compound & symmetry & system & functional & remark & result & experiment \\
\hline
CdMg3ZnS2Te3 & Cm & - & WC & doubtful & hole effective mass (harmonic mean over directions) 0.596 m_e & - \\
Zn3CdHg2Se4Te2 & Cm & - & DFT-HSE06 & - & Cd2HgSe2Te–Zn2HgSe2Te mixing energy (P3m1 endmembers as reference) 7.541 meV per atom & - \\
BeZnSe2 & P-4m2 & [001] axis strained uniaxially by -2% & SOGGA & - & strain energy per atom 1.706 meV per atom; uniaxial stress (tension positive) -1.341 GPa & - \\
KLu2NbO6 & C2/m & - & DFT-r2SCAN & - & calculated energy band gap 3.8 eV & - \\
V2ZnPd5 & I4/mmm & - & DFT-PBEsol & - & shear sound speed (polycrystalline) 2.789 km/s; Debye characteristic temperature from elastic data 384.2 K & - \\
Sr3PtO4 & I4/mmm & - & RS-DDH & - & calculated energy band gap 3.8 eV & - \\
ZrTiZnGa & I-4m2 & - & PET-MAD-S 1.6 (machine-learned potential) & - & Hill shear modulus 53.92 GPa; Hill-averaged Young's modulus 138.2 GPa; single-crystal elastic constant C11 166.6 GPa; single-crystal elastic constant C12 65.52 GPa; single-crystal elastic constant C13 78.66 GPa; single-crystal elastic constant C33 170.1 GPa & - \\
Sr2AsBr & R-3m & +2.4% (0001) biaxial strain & DFT-PBEsol & - & mean atomic volume 33 Å³/atom & - \\
RhAsS & P2_13 & - & DFT-HSE06 & - & calculated energy band gap 1.9 eV & RhAsS (phase not stated): band gap = 1.2 eV \\
Nb3Ru & Immm & - & DFT-HSE06 & doubtful: it includes the strain energy of another functional's geometry & structural energy difference relative to the P4/mmm form 17.14 meV per atom & - \\
Ti2AlSi & P4/mmm & - & DFT-r2SCAN & - & mean atomic volume 15 Å³/atom & - \\
Ag2CaGeCl6 & R3 & - & DFT-PBEsol & - & calculated Eg (direct) 2.910 eV & - \\
Ta6Te3S & Amm2 & - & DFT-r2SCAN & doubtful: it includes the strain energy of another functional's geometry & Ta3Te2–Ta3S2 mixing energy (I4/mmm endmembers as reference) 4.195 meV per atom & - \\
TiMoPd & P4/nmm & - & SCAN & doubtful: it includes the strain energy of another functional's geometry & formation energy per atom -0.5 eV per atom & - \\
Sc2Ru2Al & Immm & - & DFT-PBEsol & - & compression modulus 134 GPa & - \\
MgZnO2 & Cmmm & -1.5% (001) biaxial strain & DFT-r2SCAN & - & strain energy per atom 2.395 meV per atom; average in-plane stress (tensile positive) -1.932 GPa & - \\
Ba2RuAlO6 & Fm-3m & - & MACE-MPA-0 (machine-learned potential) & not the ground state & formation energy per atom -2.4 eV per atom & - \\
MgZn2O3 & P31m & - & DFT-r2SCAN & without LO-TO splitting & highest optical phonon frequency at Γ 561 cm-1 & - \\
Sr2IrH5 & I4mm & - & DFT-r2SCAN & without LO-TO splitting & highest optical phonon frequency at Γ 1989 cm-1 & - \\
PbO & I4/m & +1.2% shear strain between [100] and [001] & rVV10 & - & strain energy per atom 0.060 meV per atom; shearing stress 0.069 GPa & - \\
Rh3Al2In & P4/mmm & - & HSE12s & - & calculated energy band gap 0.0 eV & - \\
TaNbRu3 & Cmcm & - & DFT-PBEsol & - & mean density of states in a window of roughly ±0.4 eV centred on EF 0.717 states/eV per atom; Hill shear modulus 75.14 GPa; Hill-averaged Young's modulus 205.0 GPa; max. Γ phonon freq. (computed cell) 247.4 cm-1; Ta2Ru3–Nb2Ru3 mixing energy (I4/mmm endmembers as reference) 0.127 meV per atom; Hill-averaged Poisson ratio 0.364 & - \\
TiPtHg & P4/nmm & - & vdW-DF2 & doubtful: it relaxed to a cell whose proportions differ from the given one's by over 8% & mean atomic volume 20 Å³/atom & - \\
InSb2Te & P-1 & -0.5% (010) biaxial strain & DFT-PBEsol & - & longest Sb bond length in the first coordination shell 3.296 angstrom; out-of-plane strain ε⊥ for the (010) orientation 0.184 % & - \\
CuZn2WAs4 & I-42m & - & rev-vdW-DF2 & - & mean atomic volume 23 Å³/atom & - \\
NbVO5 & P2_1/m & - & r2SCAN+D3(BJ) & - & calculated energy band gap 2.2 eV & - \\
BAl2As2Sb & Pm & - & DFT-HSE06 & - & lowest zone-center optical phonon frequency (negative if imaginary) 71.01 cm-1 & - \\
CuAl2-type FeGe2 & - & [001] axis strained uniaxially by -1.6% & TM & - & calculated energy band gap 0.0 eV & unstrained FeGe2 (I4/mcm): band gap = 0 eV (metallic, no gap) \\
CdAg3 & P-6m2 & - & DFT (LDA) & - & formation energy per atom 0.0 eV per atom & - \\
pseudowollastonite-type SrSiO3 & - & biaxially strained by +3.6% in the (001) plane, cell otherwise fixed & DFT-PBEsol & without LO-TO splitting & highest optical phonon frequency at Γ 1089 cm-1 & - \\
GeSi5 & I-4m2 & - & DFT-r2SCAN & - & lattice constant a 3.874 angstrom; length of lattice vector c 16.39 angstrom; ρ 2.876 g/cm^3; mean nearest-neighbour (NN) spacing 2.364 angstrom; smallest first-neighbour distance of silicon 2.358 angstrom; longest Si bond length in the first coordination shell 2.391 angstrom & - \\
infinite-layer SrCuO2 & P4/mmm & [100] axis strained uniaxially by +0.75% & DFT-HSE06 & - & calculated energy band gap 0.0 eV & unstrained SrCuO2 (phase not stated): optical gap = 1.8 eV (charge-transfer gap) \\